| crystal | symmetry | system | lab value | functional | remark | result |
|---|---|---|---|---|---|---|
| ruthenium monoaluminide | P4/mmm | neutral missing ruthenium atom, 32-atom supercell at -2.4% (001) epitaxial strain | - | PBEsol | - | mean outward displacement of first-shell atoms from the defect site -0.010 Å; maximum atomic displacement in the host lattice 0.016 Å |
| Hf2Ti6CN7 | I4/mmm | - | - | PBE | - | electronic DOS in a window of about ±0.4 eV centered on the Fermi energy 0.375 states/eV per atom |
| TiWAl4 | Amm2 | (010) surface, 3.9 Å film | - | r2SCAN+SOC | doubtful: it includes the strain energy of another functional's geometry | surface formation energy 1.95 J m-2 |
| HfSnSe2Te2 | P2/m | 2D form, thickness 1 layer | - | rVV10 | - | cleaving energy 0.35 J m-2 |
| Si4C3Ge | Amm2 | antimony at the germanium position, 1 out of 4 | - | LDA | doubtful: it includes the strain energy of another functional's geometry | substitutional energy 2.07 eV |
| InGaAlN3 | P21 | (001) surface, d_slab = 9.8 Å | - | PBEsol | - | average nearest-neighbor distance 1.902 Å; film thickness measured between the outermost atomic centers 8.480 Å; minimum atomic pair distance r_min 1.791 Å |
| CuAlTe2 | I-42d | (110) surface, 4.3 Å film | - | PBE | - | E_vac − E_VBM 5.50 eV |
| MoRu3Cu2 | P-6m2 | gold at the ruthenium position (next to 3 Cu, 3 Mo and 6 Ru), dopant: Au, 8.33% | - | r2SCAN | - | lattice constant a 2.717 Å; lattice parameter c 12.83 Å; mean dopant–neighbour distance over the 12 closest atoms 2.726 Å; volume change per atom 1.091 % |
| CdZrNi2In | Cmmm | - | - | LDA | doubtful: the average over energy may be far from the value at the Fermi level itself, and can even change the other way | electronic DOS in a window of about ±0.4 eV centered on the Fermi energy 0.581 states/eV per atom |
| SnPtS2Se2 | C2/m | 2D form, thickness 1 layer | - | HSE06@PBE | - | calculated Eg 1.46 eV |
| SnSi4C5 | P3m1 | neutral Si vacancy (site 4 of 4), 30-atom cell, from the pure elements | - | SevenNet-0 (machine-learned potential) | - | formation enthalpy 7.93 eV |
| SnGe2SeTe2 | Cm | (010) surface, d_slab = 6.3 Å | - | r2SCAN | - | EA 4.20 eV |
| SiGe | P3m1 | - | - | LDA | - | lattice constant a 3.875 Å; lattice parameter c 19.22 Å |
| Si3Ge3N8 | R3 | neutral germanium antisite on the silicon site, 28-atom simulation cell, with respect to the elemental phases | - | LDA | doubtful: it includes the strain energy of another functional's geometry | formation enthalpy 2.59 eV |
| β-plumbous fluoride | - | antimony at the lead position, 1 out of 8 | - | r2SCAN | - | total spin magnetic moment of the cell 0.999 μ_B; highest spin moment of any atom 0.348 μ_B |
| Cd2As3I | C2/c | (001) surface, d_slab = 15.6 Å | - | revPBE | - | work function 4.66 eV |
| MgZnO2 | P3m1 | (11-20) surface, 8.2 Å film | - | PBE | - | average nearest-neighbor distance 1.941 Å; film thickness measured between the outermost atomic centers 6.618 Å; minimum atomic pair distance r_min 1.880 Å |
| Mo3InSe3 | P63/m | chromium at the molybdenum position, 1 out of 12 | - | PBE | - | calculated energy of the lowest unoccupied state relative to the highest occupied state 0.000 eV |
| B4PN3 | P-43m | neutral missing phosphorus atom, periodic cell with 64 atoms | - | r2SCAN | doubtful | total spin magnetic moment of the cell 0.481 μ_B; highest spin moment of any atom 0.053 μ_B |
| HfZrSi2 | Pmc21 | (010) surface, d_slab = 10.5 Å | - | PBEsol | - | work function 3.92 eV |
| In3Ga3P2As4 | C222 | - | - | MACE-MPA-0 (machine-learned potential) | - | incompressibility 61 GPa |
| face-centered cubic elemental ruthenium | - | neutral hydrogen at an interstitial site, 27-atom simulation cell, with respect to the elemental phases | - | PBEsol | - | formation enthalpy -0.06 eV |
| MgZn2O3 | Cmc21 | nitrogen at the oxygen position (next to 2 Mg and 2 Zn), dopant: N, 5.56% | - | PBEsol | - | total spin magnetic moment of the cell 0.998 μ_B |
| vanadyl molybdate | P4/n | - | ordered moment = 0.41 μB (for V, 2 K, neutron powder diffraction) | LDA | - | electronic DOS in a window of about ±0.4 eV centered on the Fermi energy 0.246 states/eV per atom; spin polarization ratio near the Fermi energy 21.76 %; highest spin moment of any atom 0.396 μ_B |
| strontium dihydride | Fm-3m | (111) surface, d_slab = 10.2 Å | - | PBEsol | - | E_vac − E_VBM 4.10 eV |
| InAlPSb | P3m1 | - | - | PBEsol | - | Voigt–Reuss–Hill shear modulus 28.94 GPa; VRH-averaged elastic modulus E 74.75 GPa; C11 102.5 GPa; C12 42.27 GPa; C13 31.11 GPa; C33 123.8 GPa |
| InGaAs2 | P3m1 | (11-20) surface, d_slab = 4.1 Å | - | r2SCAN0 | - | E_vac − E_VBM 6.37 eV |
| WC-type niobium(III) nitride | P-6m2 | (11-20) surface, d_slab = 7.3 Å | NbN (phase not stated): work function = 3.92 eV | PBEsol | - | work function 4.14 eV |
| InGaAl2S6 | R3 | - | - | r2SCAN+D4 | - | aggregate shear-wave velocity VS 3.427 km s⁻¹; Debye characteristic temperature from elastic data 431.5 K |
| CaGaN | P4/nmm | Zn substituting for Ga, 12.5% Zn | - | PBE | - | electronic DOS in a window of about ±0.4 eV centered on the Fermi energy 0.147 states/eV per atom |
| ZrSn3S8 | R-3m | phosphorus at the sulfur position (next to 3 Sn), 1 out of 16 | - | PBEsol | - | total spin magnetic moment of the cell 1 μ_B; highest spin moment of any atom 0.160 μ_B |
| MoSi2-type Hf2Cu | - | platinum at the copper position, -0.8% biaxial strain in the (001) plane, 1/9 doping | - | PBEsol | - | electronic DOS in a window of about ±0.4 eV centered on the Fermi energy 0.559 states/eV per atom |